Computed values

According to r2SCANh, Cd1 Mn1 Te2 (space group #160) has a volume per atom of 34 Å3/atom.

At the r2SCAN meta-GGA level, Cu1 F1 Se1 Sr1 (space group #129) shows a volume per atom of 18 Å3/atom. Experimentally, it has a volume of 18.25 Å³/atom (diffraction).

According to r2SCAN meta-GGA, Ni6GaSn (space group P4/mmm) has a volume per atom of 12 Å3/atom.

According to r2SCAN meta-GGA, Br8 Cl2 Sr5 (space group #85) has a volume per atom of 31 Å3/atom.

At the DFT (PBEsol) level, Ge1 S3 Y4 (space group #166) shows a volume per atom of 21 Å3/atom.

According to r2SCAN meta-GGA, Pd1 S1 Se1 (space group #19) has a volume per atom of 22 Å3/atom.

At the HSE06 hybrid DFT level, Ag1 Cs1 O6 P2 (space group #14) shows a volume per atom of 17 Å3/atom.

At the r2SCAN meta-GGA level, Pb3 Y1 (space group #221) shows a volume per atom of 29 Å3/atom. Measurements on it find a volume of 27.89 Å³/atom (diffraction).

At the r2SCAN+rVV10 level, Mo1 Nb3 Ru1 (space group #107) shows a volume per atom of 16 Å3/atom.

According to r2SCAN meta-GGA, F2 K1 Li1 (space group #129) has a volume per atom of 13 Å3/atom.

At the r2SCAN meta-GGA level, Ba5 O10 Ru2 (space group #194) shows a volume per atom of 16 Å3/atom. Measurements on Ba5 O10 Ru2 (P63/mmc) find a volume of 16.32 Å³/atom (293 K, diffraction).

At the r2SCAN+rVV10 level, Cd1 Cu2 Se3 Sn1 Te1 (space group #8) shows a volume per atom of 26 Å3/atom.

At the r2SCAN meta-GGA level, B2 Ni1 Ti2 (space group #65) shows a volume per atom of 10 Å3/atom.

At the r2SCAN meta-GGA level, Bi2 Co1 Ho6 (space group #189) shows a volume per atom of 27 Å3/atom.

At the HSE06 hybrid DFT level, Ca2 I1 P1 (space group #166) shows a volume per atom of 30 Å3/atom. In experiments on it, the volume is 29.75 Å³/atom (diffraction).

At the r2SCAN meta-GGA level, Al2 Ca1 Zn10 (space group #69) shows a volume per atom of 16 Å3/atom.

At the r2SCAN+rVV10 level, Al4 As4 Se1 Zn1 (space group #160) shows a volume per atom of 23 Å3/atom.

According to r2SCAN meta-GGA, Fe1 Ir1 O4 (space group #109) has a volume per atom of 10 Å3/atom.

According to r2SCAN meta-GGA, Fe4AlGe (space group C2/m) has a volume per atom of 12 Å3/atom.

According to r2SCAN meta-GGA, Y2ZrN3 (space group C2/m) has a volume per atom of 14 Å3/atom.

At the r2SCAN meta-GGA level, Cd1 Te2 Zn1 (space group #122) shows a volume per atom of 32 Å3/atom.

According to r2SCAN meta-GGA, C3 Sc4 (space group #220) has a volume per atom of 13 Å3/atom.

According to r2SCAN meta-GGA, AgGaGeS4 (space group P1) has a volume per atom of 23 Å3/atom.

According to r2SCAN meta-GGA, fluorite-type SrF2 has a volume per atom of 16 Å3/atom. In the lab, SrF2 (Fm-3m) shows a volume of 15.54 Å³/atom (diffraction).